When B3AsO6 [Cc] is calculated with r2SCAN+rVV10, the formation enthalpy is -2.22 eV per atom.

When Ir2ZrAl [P4/mmm] is calculated with r2SCAN, the energy relative to the most stable decomposition products is 64 meV atom⁻¹ and the DOS at EF is 0.28 per eV per atom.

When Cs2PtSTe2 [#12] is calculated with r2SCAN+rVV10, the B0 is 19 GPa.

We ran r2SCAN on CaLuCuS3 [Pnma] and found that its volume is 19.9 Å^3/atom.

When a (100) slab of FH2In2NS2 [#12] is calculated with HSE06, as a correction to r2SCAN+rVV10, the HSE06 E_vac − E_VBM at the most stable surface is 6.87 eV and the HSE06 electron affinity is 4.96 eV.

We ran r2SCAN on GdGaAl34N36 [P3m1] and found that its density is 3.58 g/cm³, its energy relative to the most stable decomposition products is 33 meV atom⁻¹ and its cohesive energy (E_coh) is 5.76 eV per atom.

When Co2IrSc12Si2Sn [#71] is calculated with r2SCAN, the B0 is 86 GPa.

We ran r2SCAN on Sc7ZrAs8 [Fm-3m] and found that its density is 5.10 g/cm³, its energy relative to the most stable decomposition products is -2 meV atom⁻¹, its cohesive energy (E_coh) is 5.12 eV per atom and its DOS at EF is 0.17 per eV per atom.

We ran r2SCAN+rVV10 on CdCu2Mg3Rh2Sb4 [#6] and found that its magnetic moment is 0.00 Bohr magnetons per atom.

When a (11-20) slab of BaFNSr [#160] is calculated with band alignment in G0W0 (on r2SCAN's bands) (remark: a learned potential puts a cut that couldn't be used 0.28 J/m² lower), the quasiparticle ionisation energy (IE) from G_0W_0 is 3.12 eV and the G0W0 electron affinity of the most stable surface is 0.33 eV.

We ran r2SCAN on brannerite-type ZnV2O6 [C2/m] and found that its volume is 11.1 Å^3/atom. Experimentally, ZnV2O6 (C2) has a volume of 11.07 Å³/atom (diffraction).

We ran HSE06 on Mg8Mo16O55Po [#1] and found that its calculated band gap Eg is 2.42 eV.

We ran optB86b-vdW on Cs2K7Sb3 [#164] and found that its formation enthalpy is -0.49 eV per atom.

We ran PBEsol on La3Sb2Se3 [#129] and found that its volume is 27.3 Å^3/atom.

When Rh2SnTi [#139] is calculated with PBEsol, the shear modulus μ is 78 GPa and the Young's modulus is 209 GPa.

We ran r2SCAN on GePt8Rh3 [#164] (remark: the magnetic order is undecided) and found that its magnetic moment is 0.23 Bohr magnetons per atom.